First-principles data

| Formula | Symmetry | Case | experimental value | Theory | Remark | Result |
|---|---|---|---|---|---|---|
| InTi2 | I4/mmm, no. 139 | Ag_In, substituted fraction x = 1/9 | - | HSE06 hybrid DFT | - | substitution energy 0.34 eV |
| ordered In0.5Al0.5P0.25As0.75 | Pmm2, no. 25 | Si_P, substituted fraction x = 1/4 | - | DFT-LDA | - | computed widest gap near the Fermi level 0.630 eV; computed gap between filled and empty levels 0.000 eV |
| NiCoCaGe2 | I-4m2, no. 119 | - | - | r2SCAN meta-GGA | - | lattice constant a 4.025 Å; lattice constant c 10.07 Å |
| Y6FeSb2 | P-62m | Sn substituting for Sb, 25% Sn | - | DFT (PBEsol) | - | lattice constant a 8.098 Å; lattice constant c 4.120 Å; mean distance from the doped site to its 9 nearest neighbours 3.199 Å; change in volume per atom 0.423 % |
| Pd2SeS3 | P21 | - | - | MS-PBEl | doubtful: it includes the strain energy of another functional's geometry | formation energy -0.23 eV per atom |
| ZnMoO4 | P21/c | (010) surface, 10.2 Å film | ZnMoO4 (P2/c): optical gap 3.17 eV (at an unstated temperature, by optical absorption, on a powder of microcrystals) | HSE06 hybrid DFT | - | computed smallest direct gap 5.400 eV |
| Cu2SiSeTe2 | Cmc2_1, no. 36 | - | - | WC | doubtful: it includes the strain energy of another functional's geometry | formation energy 0.01 eV per atom |
| Al2Ga3In2Sb7 | Imm2, no. 44 | Al_Sb^{×} (site 5 of 7), 28-atom supercell | - | HSE12 | doubtful: the moment doesn't fit the electron count, so bands are partly filled on this k-mesh | computed widest gap near the Fermi level 0.470 eV; computed gap between filled and empty levels 0.000 eV; net spin moment of the cell 0.750 μB; largest spin moment on one atom 0.142 μB |
| TiCu9In2 | C2/m | neutral In vacancy, 36-atom cell | - | DFT (PBEsol) | - | density of states within about 0.4 eV of the Fermi level 0.534 states/eV per atom |
| MgNiAu6 | P4/mmm | Ag substituting for Ni, 1 in 4 | - | PET-OMat-S (machine-learned potential) | - | substitution energy -0.56 eV |
| RhAsP | P2_1, no. 4 | - | - | HSE12 | - | computed smallest direct gap 1.078 eV |
| Ni2Pd3Fe3Mn2 (110) | P4mm, no. 99 | 3.8 Å slab | - | r2SCAN meta-GGA | not the ground state | surface energy 1.79 J/m² |
| TaRb3S2Se2 | Fmm2, no. 42 | - | - | AM05 | - | electron effective mass 1.05 electron masses |
| ordered Hf0.5Zr1.5Ni3 | Cm, no. 8 | - | - | r2SCAN meta-GGA | - | formation energy -0.38 eV per atom |
| NpOI | P4/nmm, no. 129 | two-dimensional crystal, 2-layer-thick film | - | rVV10 | - | largest spin moment on one atom 3.314 μB |
| ScZr2Bi | Cmcm | - | - | N12 | doubtful: it includes the strain energy of another functional's geometry | formation energy -0.37 eV per atom |
| Sn3Ni2 | R-3c, no. 167 | - | - | r2SCAN meta-GGA | - | computed band gap 0.00 eV |
| Ga8CuZn7Eu4 | I-42m, no. 121 | - | - | r2SCAN meta-GGA | not the ground state | formation energy -0.45 eV per atom |
| Al2EuGe2 (11-20) | P-3m1, no. 164 | 4.2 Å slab | - | HSE06 hybrid DFT | doubtful: it includes the strain energy of another functional's geometry | surface energy 0.85 J/m² |
| Al2B4SbAs5 | Cm, no. 8 | - | - | DFT (PBEsol) | - | formation energy 0.11 eV per atom |
| Zn3AgRh2 | P4/mmm, no. 123 | Ag_Rh^{×}, 24-atom supercell | - | r2SCAN meta-GGA | - | mean outward shift of the defect site's first shell of neighbours 0.035 Å; largest shift of a host atom 0.074 Å |
| SnHfTe4 | P3m1, no. 156 | - | - | TM | - | density of states within about 0.4 eV of the Fermi level 0.328 states/eV per atom |
| In2Ag2Au7 | C2/m, no. 12 | Ag_Au^{×} (10-fold site), 33-atom supercell | - | r²SCAN+SOC | - | density of states within about 0.4 eV of the Fermi level 0.301 states/eV per atom |
| BiSF | Pnma | sheet, 1 layer | - | HSE06+D3(BJ) | - | computed band gap 2.95 eV |
| scandium monogermanide (001) | Pnma, no. 62 | 5.4 Å slab | - | DFT (PBEsol) | - | density of states within about 0.2 eV of the Fermi level 0.960 states/eV per atom |
| Pt3Co (11-20) | R-3m, no. 166 | 6.8 Å slab | - | DFT (PBEsol) | - | surface energy 2.38 J/m² |
| Al2In2N3Sb | Pm, no. 6 | V_In^{×} (site 2 of 4), 32-atom supercell | - | r2SCAN meta-GGA | - | mean outward shift of the defect site's first shell of neighbours 0.271 Å |
| FeAsSe (010) | P2_1/c, no. 14 | 11.6 Å slab | - | r²SCAN+rVV10 | - | surface energy 1.41 J/m² |
| Fe3RhCo2 | P4/mmm | (110) surface, 4.0 Å film | - | HSE06 hybrid DFT | - | magnetic moment 2.42 μB per atom |
| ordered In0.6Al0.4P0.2Sb0.8 (010) | Cm, no. 8 | 4.4 Å slab | - | r2SCAN meta-GGA | - | ionization energy 5.26 eV |
| Pt2YBaP2 | P-3m1, no. 164 | - | - | DFT (PBEsol) | without LO-TO splitting | highest zone-center phonon 314 cm⁻¹ |
| Sr5Si2As | I4/mcm, no. 140 | V_Sr^{×} (8-fold site), 32-atom supercell, referenced to the pure elements | - | DFT-LDA | doubtful: it includes the strain energy of another functional's geometry | formation energy 1.77 eV |